When hexagonal NbMoN2 [P-6m2] is calculated with MACE-MPA-0 (machine-learned potential), the formation energy is -0.72 eV/atom.
When SiGe [Ama2] (+1.6% uniaxial strain along [100], other dimensions held) is calculated with PBEsol, the energy relative to the unstrained cell is 2.714 meV/atom and the uniaxial stress, positive in tension is 2.515 GPa.
Experiment gives Ta2O5 (Pmmm) at ambient pressure a volume of 12.73 Å³/atom (diffraction). When lambda-Ta2O5 (P = 10 GPa) is calculated with PBE, the volume is 11.8 Å³/atom.
We ran PBEsol+SOC on trigonal ordered Sn0.25Ge0.75 [P3m1] (under biaxial strain of -0.8% in the (0001) plane) and found that its calculated band gap is 0.00 eV.